Calculated properties

r2SCAN run on rhombohedral LaRbS2 (R-3m, No. 166), +1.2% biaxial strain in the (10-10) plane (remark: without LO-TO splitting) finished: ω_max(Γ) = 240 cm-1
PBEsol run on NiAs-type PtSn, -1% uniaxial strain along [11-20] (remark: without LO-TO splitting) finished: ω_max(Γ) = 190 cm-1
PBE run on tetragonal zirconium germanate (ZrGeO4) (P-4m2, No. 115) (remark: without LO-TO splitting) finished: ω_max(Γ) = 678 cm-1; vs experimental value: ZrGeO4 (I41/a): highest zone-centre phonon 802 cm⁻¹ (powder, Raman spectroscopy)
GFN1-xTB (tight binding) run on monoclinic BeGa2O4 (P2_1/m, No. 11) (remark: without LO-TO splitting) finished: ω_max(Γ) = 681 cm-1
PBEsol run on tetragonal zirconium silicon sulfide (ZrSiS) (P4/nmm, No. 129), +2.4% biaxial strain in the (001) plane, other dimensions held (remark: without LO-TO splitting) finished: ω_max(Γ) = 335 cm-1; vs experimental value: unstrained ZrSiS (tetragonal PbFCl-type, P4/nmm): highest zone-centre phonon 347 cm⁻¹ (single crystal, 300 K, Raman spectroscopy)
r2SCAN run on trigonal Cd2HgS2Se (P3m1, No. 156), +0.8% biaxial strain in the (0001) plane (remark: without LO-TO splitting) finished: ω_max(Γ) = 279 cm-1
MACE-MPA-0 (machine-learned potential) run on trigonal BHf4NRu2 (P-3m1, No. 164) (remark: without LO-TO splitting) finished: ω_max(Γ) = 437 cm-1
MACE-MPA-0 (machine-learned potential) run on In2CuSn (Fm-3m) (remark: without LO-TO splitting) finished: ω_max(Γ) = 93 cm-1
PBEsol run on hexagonal BBa3O3P (P6_3/mmc, No. 194), +2% biaxial strain in the (0001) plane (remark: without LO-TO splitting) finished: ω_max(Γ) = 1159 cm-1
MACE-MPA-0 (machine-learned potential) run on CoPtAl2 (Fm-3m) (remark: without LO-TO splitting) finished: ω_max(Γ) = 305 cm-1
PBEsol run on arsenic telluride (As2Te3), 2D slab, -1.5% uniaxial strain along a shortest lattice vector (remark: without LO-TO splitting) finished: ω_max(Γ) = 212 cm-1
PBE run on ordered Sn0.5Ge0.5Se2, 2D slab, -1.2% biaxial strain in its plane (remark: without LO-TO splitting) finished: ω_max(Γ) = 278 cm-1
PBE run on B2 RuSc, -1.5% uniaxial strain along [110] (remark: without LO-TO splitting) finished: ω_max(Γ) = 214 cm-1
PET-OMAD-S (machine-learned potential) run on trigonal CSi3 (P3m1, No. 156) (remark: without LO-TO splitting) finished: ω_max(Γ) = 698 cm-1
PBEsol run on CdO (Fm-3m), at 3 GPa (remark: without LO-TO splitting) finished: ω_max(Γ) = 272 cm-1; vs experimental value: CdO (rocksalt, Fm-3m) at ambient pressure: highest zone-centre phonon 262 cm⁻¹ (infrared measurements)
PBE+D3(BJ) run on trigonal Al4S2SeTe (P3m1, No. 156) (remark: without LO-TO splitting) finished: ω_max(Γ) = 467 cm-1